First-principles data

Task: estimate the DFT-PBEsol result for Be$_{3}$Cd$_{2}$Zn$_{2}$Se$_{7}$ (R3m).
Answer: theoretical energy band gap 1.15 eV

Task: estimate the PBE0@PBE result for Y2ZrN2S2 (P-6m2).
Answer: theoretical energy band gap 2.61 eV

Q: What does DFT (r2SCAN) give for Zr2TiSSe5 (Cm)?
A: The theoretical energy band gap is 0.32 eV.

Q: What does HSE06@PBE give for F2LuSe2Y (R-3m)?
A: The theoretical energy band gap is 2.78 eV.

Q: What does PBE+D3(BJ) give for AuBiTe$_{2}$ (P3m1)?
A: The theoretical energy band gap is 0.00 eV.

Q: What does r2SCAN+D3(BJ) give for Suzuki-type Na$_{6}$CdCl$_{8}$?
A: The theoretical energy band gap is 4.89 eV.

Q: What does HSE06@PBE give for Zn$_{4}$Te$_{3}$S (Cm)?
A: The theoretical energy band gap is 1.47 eV.

Q: What does revTPSS give for RuCoNiSi$_{6}$ (P3m1) (+3% isotropic strain within the (0001) plane)?
A: The theoretical energy band gap is 0.00 eV.

Q: What does HSE06@PBE give for Sr$_{2}$HfZrO$_{6}$ (P4/mmm)?
A: The theoretical energy band gap is 5.35 eV.

Q: What does PW91 give for magnesium monoxide (MgO) (Fm$\bar{3}$m) (-1.5% [110] uniaxial strain)?
A: The theoretical energy band gap is 4.57 eV.
Experimentally, unstrained MgO (cubic, Fm-3m) has a band gap of 7.5 eV.

Task: estimate the HSE06@PBE result for RbSrLaTeO$_{6}$ (F$\bar{4}$3m) (6 GPa).
Answer: theoretical energy band gap 5.37 eV

Task: estimate the hybrid DFT (HSE06) result for MgAl$_{2}$S$_{2}$Se$_{2}$ (R$\bar{3}$m) (-0.8% isotropic strain within the (0001) plane).
Answer: theoretical energy band gap 3.32 eV

Q: What does hybrid DFT (HSE06) give for a sheet of In2ScSbSe2Te4?
A: The theoretical energy band gap is 0.64 eV.

Q: What does PW91 give for TiIn (P4/mmm)?
A: The theoretical energy band gap is 0.00 eV.

Task: estimate the GW (G₀W₀@PBEsol) result for CaMg$_{2}$Bi$_{2}$ (P$\bar{3}$m1) (-1.5% [11$\bar{2}$0] uniaxial strain).
Answer: theoretical energy band gap 1.10 eV

Task: estimate the hybrid DFT (HSE06) result for zincblende gallium(III) antimonide (F$\bar{4}$3m).
Answer: theoretical energy band gap 0.72 eV
Experiment gives it a band gap of 0.7 eV (cubic, 300 K).

Task: estimate the DFT (LDA) result for TiSn$_{2}$S$_{5}$Se (P3m1) (+2.25% [0001] uniaxial strain).
Answer: theoretical energy band gap 0.00 eV

Q: What does DFT-PBE give for ScZnAlC$_{2}$ (P$\bar{4}$m2) (1.5 GPa)?
A: The theoretical energy band gap is 0.61 eV.

Task: estimate the GW (G₀W₀@PBE) result for BeZnO2 (P3m1) (-1.5% uniaxial strain along [1-100], other dimensions held).
Answer: theoretical energy band gap 4.03 eV

Q: What does DFT-PBEsol give for Cd$_{3}$Sn$_{2}$MgO$_{6}$ (P4mm)?
A: The theoretical energy band gap is 0.00 eV.

Task: estimate the HSE06@PBE result for lanthanum lutetium oxide (LaLuO$_{3}$) (P3m1) (+1.5% [11$\bar{2}$0] uniaxial strain, lateral dimensions fixed) (remark: doubtful: the k-points may have missed a band edge, or a crossing of bands).
Answer: theoretical energy band gap 6.00 eV
When LaLuO3 (Pnma) is measured, the optical gap is 5.6 eV (at an unstated temperature, on a single crystal).

Task: estimate the DFT-PBEsol result for tetraindium triselenide (In$_{4}$Se$_{3}$) (Pnnm) (+3.6% isotropic strain within the (001) plane) (remark: doubtful: the gap is so narrow that the bands may be crossed or inverted).
Answer: theoretical energy band gap 0.12 eV
When unstrained In4Se3 (Pnnm) is measured, the band gap is 0.65 eV.

Q: What does LDA+SOC give for a two-dimensional crystal of Zr$_{2}$S$_{3}$Se (+0.8% equibiaxial in-plane strain)?
A: The theoretical energy band gap is 0.81 eV.

Task: estimate the DFT (r2SCAN) result for TaV$_{2}$CN$_{2}$ (Amm2).
Answer: theoretical energy band gap 0.00 eV